Computed values

Task: estimate the r2SCAN meta-GGA result for Mg2Zn3O5 (Imm2) (-0.5% biaxial strain in the (001) plane).
Answer: conduction-band effective mass 0.28 mₑ

Q: What does r2SCAN meta-GGA give for TiNbCo6 (P-6m2) (remark: doubtful)?
A: The D(E) averaged from about 0.2 eV below to about 0.2 eV above EF is 1.034 states/eV per atom, the DOS spin polarization near EF is -74.70 % and the largest single-site spin moment (m_max) is 1.148 μ_B.

Task: estimate the PBE+D3(BJ) result for rhombohedral PtTe (R-3m) (under biaxial strain of -1% in the (0001) plane).
Answer: lattice constant a 3.926 Å, cell parameter along the c axis 19.93 Å, density 12.09 g/cc, mean nearest-neighbour (NN) spacing 2.597 Å, shortest bond length from Te to its first coordination sphere 2.597 Å and maximum distance from Te to its first-shell neighbors 2.597 Å
In the lab, unstrained PtTe (R-3m) shows a = 3.953, c = 19.794 Å (single crystal, 200 K, single-crystal X-ray diffraction).

Task: estimate the r2SCAN meta-GGA result for RuCo2NiSi8 (Cm) (+2% uniaxial strain along [001]).
Answer: calculated bandgap 0.00 eV

Q: What does r2SCAN meta-GGA give for tetragonal Ni₂KRbF₆ (P4/mmm)?
A: The largest single-site spin moment (m_max) is 1.730 μ_B.

Task: estimate the PET-MAD-S 1.6 (machine-learned potential) result for rhombohedral NiCoV₂Si₈ (R3m) (under biaxial strain of -1% in the (0001) plane).
Answer: strain energy Es 2.426 meV per atom and mean in-plane normal stress in the tension-positive convention -2.917 GPa

Task: estimate the GFN1-xTB (tight binding) result for tetragonal ordered Sn₀.₁Si₀.₉ (I-4).
Answer: mean atomic volume 22.7 Å3/atom

Q: What does DFT (PBEsol) give for wurtzite GaN (P63mc) (+1.2% biaxial strain in the (11-20) plane)?
A: The perpendicular strain ε⊥ along the (11-20) normal is -0.714 %.

Task: estimate the PET-OMat-S (machine-learned potential) result for tetragonal NbTaK₂O₆ (P4/mmm) (uniaxial [001] strain of -1.2%).
Answer: strain energy Es 2.238 meV per atom and σ (uniaxial, tension positive) -4.608 GPa

Task: estimate the DFT (PBEsol) result for a sheet of Bi3SbTe6 (+3.2% biaxial strain in its plane).
Answer: conduction band minimum below the vacuum level 4.88 eV

Task: estimate the DFT (PBE) result for rhombohedral In₄Ni₃Pt (R3).
Answer: density 10.23 g/cc, mean nearest-neighbour (NN) spacing 2.666 Å, lattice constant a 7.376 Å, cell parameter along the c axis 8.579 Å and ⟨dNN⟩ (In site, 13-fold coordination) 2.955 Å

Task: estimate the DFT-LDA result for trigonal ScGe₂InTe₅ (P3m1) (remark: doubtful).
Answer: D(E) averaged from about 0.2 eV below to about 0.2 eV above EF 0.152 states/eV per atom

Task: estimate the DFT-LDA result for hexagonal Al₂B₂As₃P (P-6m2).
Answer: mean atomic volume 16.9 Å3/atom

Q: What does DFT (PBEsol) give for orthorhombic ordered Ta₀.₅Nb₀.₅Mo (Pmmm) ([010]–[001] shear strain: +3%)?
A: The mean nearest-neighbour (NN) spacing is 2.742 Å, the shortest bond length from Nb to its first coordination sphere is 2.742 Å and the maximum distance from Nb to its first-shell neighbors is 2.792 Å.

Q: What does HSE06 hybrid DFT give for a freestanding sheet of CoBr₂?
A: The valence band maximum below the vacuum level is 7.38 eV.

Q: What does DFT-LDA give for trigonal GaInCu₂O₄ (P-3m1)?
A: The calculated bandgap is 0.48 eV.

Task: estimate the DFT-LDA result for orthorhombic ordered Hf₀.₅Zr₀.₅As₂ (Pmn2₁).
Answer: mean atomic volume 18.1 Å3/atom

Task: estimate the SevenNet-l3i5 (machine-learned potential) result for Re4Ag (I4/mmm).
Answer: single-crystal elastic constant C44 57.11 GPa

Task: estimate the SevenNet-0 (machine-learned potential) result for orthorhombic Sn₂Ag₃Ni₃ (Pmm2) (under biaxial strain of -1% in the (010) plane).
Answer: mean atomic volume 16.1 Å3/atom

Q: What does PBE+D3 give for rhombohedral In₃AlSbN₃ (R3m)?
A: The formation enthalpy is 0.05 eV atom⁻¹.

Q: What does r2SCAN+D3(BJ) give for monoclinic ReMoS₄ (C2/m) (uniaxial [001] strain of -1%)?
A: The D(E) averaged from about 0.4 eV below to about 0.4 eV above EF is 0.414 states/eV per atom, the strain energy Es is 0.828 meV per atom and the σ (uniaxial, tension positive) is -1.502 GPa.

Q: What does PET-MAD-S 1.6 (machine-learned potential) give for trigonal Al₃As₂Sb (P3m1) (at the lattice parameters of Al₃P₂Sb)?
A: The incompressibility is 82 GPa.

Task: estimate the GW (G₀W₀@PBE) result for WMoSe4 (P-6m2) (+2.4% biaxial strain in the (0001) plane) (remark: doubtful).
Answer: calculated bandgap 1.87 eV
Experimentally, Mo0.5W0.5Se2 (monolayer, P63/mmc) has an optical gap of 1.65 eV (monolayer, 12 K, photoluminescence).

Q: What does DFT (PBEsol) give for Si3CO8 (C2) (+0.75% biaxial strain in the (001) plane)?
A: The hole eff. mass (directional harmonic avg.) is 2.213 mₑ, the strain energy Es is 0.411 meV per atom and the mean in-plane normal stress in the tension-positive convention is 0.731 GPa.